Calculated properties

LDA run on Cd₂HgS₃ (I4̄m2, tetragonal), under biaxial strain of -1% in the (001) plane finished: average volume per atom = 23.9 Å^3/atom
PBEsol run on Rb2Ag8Te3Se3 (Pmm2) finished: ΔH_f = -0.27 eV atom⁻¹
MACE-MPA-0 (machine-learned potential) run on H₂Li₂O₅Se (P2₁, monoclinic), -2.4% strain along the [001] axis, no transverse cell relaxation finished: E_strained − E_unstrained = 1.177 meV/atom, uniaxial normal stress (compression negative) = -1.298 GPa
LDA+SOC run on ordered Sb₀.₅PAs₀.₅Ga (Imm2, orthorhombic) finished: DOS within ~0.2 eV of E_F = 0.173 states/eV per atom
r2SCAN run on ordered W₀.₅Mo₀.₅SSe (P6̄m2, hexagonal), under biaxial strain of -3.6% in the (0001) plane finished: computed E_g = 1.05 eV [experimental value: W0.5Mo0.5SSe (alloy, P63/mmc): optical gap 1.74 eV (nanostructure, UV-Vis absorbance)]
PBEsol run on γ-Li₃O₄V, uniaxially strained by +1.5% along [001] finished: computed E_g = 3.88 eV [experimental value: unstrained Li3O4V (Pmn21): optical gap 3.87 eV (single crystal, UV-visible transmission edge)]
PBEsol run on ordered Sr₀.₅Ca₀.₅RuO₃ (I4̄2m, tetragonal), 4 GPa finished: total magnetic moment per atom = 0.30 μB/atom
PET-OMat-S (machine-learned potential) run on FePd3B4 (Pm) finished: ΔH_f = -0.05 eV atom⁻¹
PET-OMat-S (machine-learned potential) run on ordered Sn₀.₅Si₁.₅Ge₃Pb (P31m, trigonal), under biaxial strain of -2.4% in the (0001) plane finished: lowest zone-center optical phonon frequency (negative if imaginary) = 40.58 cm-1
HSEsol run on O₈SiZr₃ (P4/mmm, tetragonal) finished: computed E_g^dir = 1.996 eV
LDA run on WReSnSe6 (Cm) finished: DOS within ~0.2 eV of E_F = 0.341 states/eV per atom
LDA run on B₄Fe₅Mn₂Ni (Pm, monoclinic) finished: average volume per atom = 8.3 Å^3/atom
PBE+D3 run on AuSSbSe (R3m, rhombohedral), 3 GPa finished: hole effective mass m_h* harmonically averaged over directions = 0.512 m_e
PBE+D3(BJ) run on ScB3N4 (P-6m2), on the lattice of AlB3N4 finished: DOS within ~0.2 eV of E_F = 0.225 states/eV per atom
SCAN run on Cu₃O₄Ti (P2/m, monoclinic), 1.5 GPa finished: computed E_g = 0.59 eV [experimental value: Cu3O4Ti (phase not stated) at ambient pressure: optical gap 2.15 eV (powder, Tauc plot with exponent 1/2, UV-Vis DRS Tauc plot)]
PBEsol run on Ba3ZrSn2O9 (P4/mmm), +1% uniaxial strain along [001] finished: average volume per atom = 14.4 Å^3/atom